At the DFT-LDA level, hexagonal LaFe3Ge2 (lanthanum iron germanide) [P63/mmc, no. 194] (spins ferromagnetic) (remark: doubtful: the result may owe much to the strain of another method's geometry) shows a magnetization M of 0.8 μB/atom.

According to r2SCAN meta-GGA, orthorhombic Cu2CdSiTe4 [Ama2, no. 40] (+6.75% shear strain between [100] and [010]) has a directionally averaged hole effective mass (harmonic mean) of 0.221 m_e, an elastic strain energy of 6.191 meV atom⁻¹ and a shear stress component of 1.040 GPa.

At the rev-vdW-DF2 level, trigonal Bi2Te3 (bismuth telluride) [P-3m1, no. 164] (-1% biaxial strain in the (0001) plane) shows a directionally averaged hole effective mass (harmonic mean) of 0.221 m_e, an elastic strain energy of 1.740 meV atom⁻¹ and a direction-averaged in-plane stress σ_ip (positive for tension) of -0.632 GPa. As measured, unstrained Bi2Te3 (R-3m) has a hole mass of 0.21 m_e (300 K).

According to DFT (PBEsol), tetragonal intermetallic Pt4Ag3Sn [I4/mmm, no. 139] (-2.4% biaxial strain in the (110) plane) has a V/N of 16 Å^3/atom.

At the MACE-MPA-0 (machine-learned potential) level, orthorhombic intermetallic TiNb2Ga3 [Cmmm, no. 65] shows a wavenumber of the lowest-lying optical phonon at the Brillouin zone centre (negative if imaginary) of 118.5 1/cm.

At the r2SCAN meta-GGA level, cubic intermetallic Pd7Pb [Fm-3m, no. 225] shows a V/N of 16 Å^3/atom.

At the r2SCAN meta-GGA level, chalcopyrite AgAlS2 [I-42d, no. 122] (+1% biaxial strain in the (100) plane) shows a computed energy gap of 2.5 eV. In the lab, AgAlS2 (I-42d) shows a band gap of 3.19 eV (the energy of the direct band-edge exciton, at 300 K, by thermoreflectance spectroscopy, on a single crystal).

At the TPSS level, Sc2Ti2BiSb [I4mm] (remark: doubtful: it includes the strain energy of another functional's geometry) shows a ΔE_f of -0.6 eV atom⁻¹.

At the DFT (PBEsol) level, 3C-SiC [F-43m] shows an average electron effective mass of 0.29 m_e. When SiC (F-43m) is measured, the electron mass is 0.31 m_e (zincblende).

At the HSE06 hybrid DFT level, tetragonal Cs3Ag2I (cesium silver iodide) [P4/mmm, no. 123] shows an a-axis lattice constant of 4.605 Å, a unit-cell edge length c of 13.86 Å, a ρ of 4.188 g/cm³, an average nearest-neighbor distance ⟨d_NN⟩ of 3.973 Å, a shortest bond length from Ag to its first coordination sphere of 3.959 Å and a longest center-to-vertex distance in the Ag coordination polyhedron of 4.679 Å.

According to SG4, orthorhombic intermetallic TiCu6Al5 [Cmmm, no. 65] has an electronic DOS in a window of about ±0.4 eV centered on the Fermi energy of 0.435 states/eV per atom.

According to HSE06 hybrid DFT, rhombohedral Co4P4Se3S [R3, no. 146] has a computed lowest direct band-gap energy E_dir of 2.164 eV and a directionally averaged hole effective mass (harmonic mean) of 0.316 m_e.